## La<sub>2</sub>FeAlO<sub>6</sub> (Fm-3m, cubic), at 5 GPa
r²SCAN+rVV10 results
volume: 11 Å³/atom

## Se (P3<sub>1</sub>21, trigonal)
PET-OMat-S+D3(BJ) (machine-learned potential) results
volume: 25 Å³/atom
experiment: volume 27.26 Å³/atom (diffraction)

## magnetite (Fe3O4) (Fd-3m), -2.4% uniaxial strain along [111]
CHGNet 0.3.0 (machine-learned potential) results
remark: not the ground state
volume: 11 Å³/atom
experiment: unstrained Fe3O4 (Fd-3m): volume 10.56 Å³/atom (diffraction)

## AgCuCoSn (F-43m, cubic), at 5 GPa
SevenNet-0 (machine-learned potential) results
volume: 15 Å³/atom

## Ti<sub>2</sub>V<sub>3</sub>MoN<sub>6</sub> (P3m1, trigonal)
vdW-DF-cx results
volume: 9 Å³/atom

## In4Al2P3As3 (Pmm2)
PET-OMAD-S (machine-learned potential) results
volume: 25 Å³/atom

## TaAg (Cmmm)
PET-OMat-S (machine-learned potential) results
volume: 18 Å³/atom

## AgMgAuSn (F-43m, cubic), at 1.5 GPa
DFT (r2SCAN) results
volume: 19 Å³/atom

## BaPbTi<sub>2</sub>O<sub>6</sub> (Amm2, orthorhombic)
DFT (PBEsol) results
volume: 13 Å³/atom

## Cu3CoNi2P3 (Amm2), -1.5% biaxial strain in the (010) plane
PET-MAD-S 1.6 (machine-learned potential) results
volume: 11 Å³/atom

## In<sub>2</sub>Ga<sub>3</sub>P<sub>2</sub>As<sub>3</sub> (Imm2, orthorhombic)
DFT (LDA) results
volume: 23 Å³/atom

## In<sub>3</sub>As<sub>2</sub>Sb (Cm, monoclinic), Cm order with 50% unlike pairs
DFT (PBEsol) results
volume: 30 Å³/atom

## MoMn3Zn4 (P4/mmm)
PET-OMat-S (machine-learned potential) results
volume: 14 Å³/atom

## rutile MgF2 (P42/mnm), +1.6% biaxial strain in the (001) plane
CHGNet 0.3.0 (machine-learned potential) results
volume: 12 Å³/atom
experiment: unstrained MgF2 (P42/mnm): volume 10.73 Å³/atom (diffraction)

## ordered Ge<sub>0.375</sub>Si<sub>0.625</sub> (Cmm2, orthorhombic), -1.6% uniaxial strain along [010]
MACE-MPA-0 (machine-learned potential) results
volume: 21 Å³/atom

## PbGe (P-3m1, trigonal)
SCAN results
volume: 32 Å³/atom

## AsI<sub>3</sub> (R-3, rhombohedral), at 2 GPa
r²SCAN+D3(BJ) results
volume: 34 Å³/atom
experiment: AsI3 (R-3) at ambient pressure: volume 40.19 Å³/atom (diffraction)

## Ru<sub>11</sub>Pt (Pmm2, orthorhombic), +1.5% uniaxial strain along [100]
DFT (r2SCAN) results
volume: 14 Å³/atom

## AgI (Fm-3m, cubic), +1.6% biaxial strain in the (001) plane
DFT (PBEsol) results
volume: 27 Å³/atom
experiment: unstrained AgI (P6mm): volume 34.45 Å³/atom (diffraction)

## Cu<sub>2</sub>NiSn (F-43m, cubic), at 15 GPa
DFT (PBE) results
volume: 13 Å³/atom
experiment: Cu2NiSn (Fm-3m) at ambient pressure: volume 13.26 Å³/atom (diffraction)

## In<sub>4</sub>Al<sub>2</sub>P<sub>5</sub>As (Pmm2, orthorhombic)
PET-MAD-S 1.6 (machine-learned potential) results
volume: 24 Å³/atom

## RbFeF<sub>4</sub> (P4/mmm, tetragonal), +1% biaxial strain in the (001) plane
DFT (r2SCAN) results
volume: 16 Å³/atom
experiment: unstrained RbFeF4 (Pbcm): volume 15.30 Å³/atom (diffraction)

## PtNiTe<sub>2</sub> (R3m, rhombohedral), +1.5% biaxial strain in the (0001) plane
PBE+D3(BJ) results
volume: 21 Å³/atom

## In<sub>2</sub>Ga<sub>2</sub>PAs<sub>3</sub> (R3m, rhombohedral)
PET-OMat-S (machine-learned potential) results
volume: 26 Å³/atom